Computed values

Calculations on the (0001) Al2Ga2Ge4TeSe3 surface [R3m] (against: TiO2) with HSE06, as a correction to r2SCAN+rVV10 (remark: from the mean of two unlike faces) yield an ionisation energy by HSE06 of 5.03 eV and an electron affinity by HSE06 of 3.85 eV. Calculations on the (100) surface of GaSbO4 [I41md] with HSE06, as a correction to r2SCAN+rVV10 yield an ionisation energy by HSE06 of 9.11 eV and an electron affinity by HSE06 at the most stable face of 6.27 eV. When TiO2 (P42/mnm) is measured, the ionisation energy is 7.36 eV (single crystal, (001) face, photoelectron spectroscopy). When TiO2 (phase not stated) is measured, the electron affinity is 3.9 eV. Calculations on the (001) TiO2 surface [Cmce] with HSE06, as a correction to r2SCAN yield an ionisation energy by HSE06 of 7.97 eV and an electron affinity by HSE06 of 4.41 eV. Calculations on the (010) Mo3MgF20 surface [P2_1/c] with HSE06, as a correction to r2SCAN+U+rVV10 yield an ionisation energy by HSE06 of 10.41 eV and an electron affinity by HSE06 at the most stable face of 6.59 eV. Calculations on the (001) VNbO5 surface [P4/n] with HSE06, as a correction to r2SCAN+rVV10 yield an ionisation energy by HSE06 of 9.83 eV and an electron affinity by HSE06 at the most stable face of 6.52 eV. With HSE06, as a correction to r2SCAN+rVV10, we obtain for the (010) GaCdAgTe3 surface [Cm] an ionisation energy by HSE06 of 5.09 eV and an electron affinity by HSE06 at the most stable face of 4.25 eV. With HSE06, as a correction to r2SCAN+rVV10, we obtain for the (100) GaCl3 surface [P2_1/c] (remark: about 0.5 eV more on a face of like energy) an ionisation energy by HSE06 of 8.52 eV and an electron affinity by HSE06 of 3.17 eV. Calculations on the (001) Be2HfMg3B26 surface [P-1] with HSE06, as a correction to r2SCAN+rVV10 (remark: the crystal distorts in a learned potential) yield an ionisation energy by HSE06 of 4.34 eV and an electron affinity by HSE06 of 3.17 eV. Calculations on the (0001) AlSiSe surface [R-3m] (against: TiO2) with HSE06, as a correction to r2SCAN+rVV10 yield an ionisation energy by HSE06 of 5.25 eV and an electron affinity by HSE06 of 3.49 eV. In the lab, CaO (Fm-3m) shows an electron affinity of 0.8 eV (approximate). Calculations on the (100) rock-salt CaO surface (atoms: relaxed in HSE06, against: Si) with HSE06, as a correction to r2SCAN+rVV10 yield an ionisation energy by HSE06 of 5.05 eV and an electron affinity by HSE06 of -0.26 eV. Calculations on the (110) WSb2O8 surface [Cmcm] with HSE06, as a correction to r2SCAN+rVV10 yield an ionisation energy by HSE06 of 8.59 eV and an electron affinity by HSE06 at the most stable face of 6.21 eV. With HSE06, with the vacuum from r2SCAN+rVV10, we obtain for the (01-12) TlCl3 surface [R-3c] an ionisation energy by HSE06 of 8.97 eV and an electron affinity by HSE06 of 6.99 eV. With HSE06, as a correction to r2SCAN+rVV10, we obtain for the (11-20) surface of Mg3CdTe3S [R3m] (against: water) an ionisation energy by HSE06 of 6.22 eV and an electron affinity by HSE06 of 3.60 eV. With HSE06, as a correction to r2SCAN+rVV10, we obtain for the (110) InBrCl2 surface [C2/c] an ionisation energy by HSE06 of 8.65 eV and an electron affinity by HSE06 at the most stable face of 4.41 eV. With HSE06, as a correction to r2SCAN+rVV10, we obtain for the (011) MgCsSiTe3 surface [P2_1/c] an ionisation energy by HSE06 of 4.68 eV and an electron affinity by HSE06 at the most stable face of 1.93 eV. With HSE06, as a correction to r2SCAN+rVV10, we obtain for the (110) YAgCs2F6 surface [Fm-3m] (against: InP) (remark: about 1.4 eV less on a face of like energy) an ionisation energy by HSE06 of 6.97 eV and an electron affinity by HSE06 of 1.67 eV.